Q: What does GGA-PBE give for CoPd (space group R-3m) (+2.25% uniaxial strain along [0001])?
A: The average DOS within approximately ±0.2 eV of the Fermi level is 1.175 states/eV per atom, the average vF is 3.410 10⁵ m/s, the spin polarization near the Fermi level is -74.31 %, the maximum site-projected spin moment is 1.934 μB, the strain energy is 5.678 meV atom⁻¹ and the uniaxial stress (tension positive) is 6.031 GPa.
In experiments on unstrained CoPd (phase not stated), the ordered moment is 2 μB (for Co, neutron diffraction).

Q: What does PET-OMat-S (machine-learned potential) give for WN (space group P63/mmc)?
A: The E − E(P63mc) is -4.85 meV atom⁻¹.

Task: estimate the PET-OMat-S (machine-learned potential) result for Fe2PdNi (space group Pmm2).
Answer: B0 151 GPa

Q: What does GGA-PBE give for WGeSiO6 (space group P2) (+1.5% axial strain in the [001] direction)?
A: The calculated band-gap energy is 0.62 eV.

Q: What does PET-OMat-S (machine-learned potential) give for TiNi3GeSi3 (space group Pm) (+4.5% biaxial strain in the (001) plane) (remark: doubtful: it relaxed to a cell whose proportions differ from the given one's by over 8%)?
A: The strain energy is 13.92 meV atom⁻¹ and the ⟨σ∥⟩ (tension positive) is 2.564 GPa.

Task: estimate the DFT-LDA result for KBiTe2 (space group R-3m) (remark: doubtful).
Answer: direction-averaged hole mass mh (harmonic mean) 0.966 m0

Q: What does GGA-PBEsol give for Zr2NbRu3Si3 (space group Amm2)?
A: The average DOS within approximately ±0.2 eV of the Fermi level is 0.606 states/eV per atom.

Q: What does r²SCAN+rVV10 give for Ga5SbSe2Te7 (space group P3m1)?
A: The ΔHf is -0.24 eV/atom.

Q: What does r²SCAN give for β-NiGa?
A: The ΔHf is -0.38 eV/atom.
Experimentally, NiGa (Pm-3m) has a formation enthalpy of -89.81 kJ/mol (powder, 298 K, direct synthesis calorimetry).

Task: estimate the GGA-PBEsol result for Zr2MoN3 (space group P-3m1).
Answer: average DOS within approximately ±0.2 eV of the Fermi level 0.499 states/eV per atom

Task: estimate the GGA-PBE result for Li2MgNi (space group P-43m).
Answer: atomic volume 14.9 Å³ per atom

Q: What does HSEsol give for anatase TiO2 (space group I41/amd) (-3% biaxial strain in the (100) plane, other dimensions held)?
A: The calculated band-gap energy is 3.60 eV.
Experiment gives unstrained TiO2 (anatase, I41/amd) a band gap of 3.2 eV.

Task: estimate the PBE0@PBE result for CdZn3Te4 (space group P3m1) (-2.4% biaxial strain in the (0001) plane).
Answer: calculated band-gap energy 2.46 eV

Q: What does PET-MAD-S 1.6 (machine-learned potential) give for TaGeC2 (space group P63mc) (remark: without LO-TO splitting)?
A: The highest-frequency Γ mode without LO–TO splitting is 695 cm⁻¹.

Q: What does HSE06@PBE give for a two-dimensional (2D) nanosheet of WSSe (in-plane εxx = εyy = -2.4%) (remark: doubtful)?
A: The CBM depth below vacuum is 3.71 eV.

Task: estimate the GGA-PBEsol result for ferroelectric orthorhombic hafnium(IV) oxide (biaxially strained by +1.5% in the (001) plane).
Answer: ε⊥ (normal to the (001) plane) -0.963 %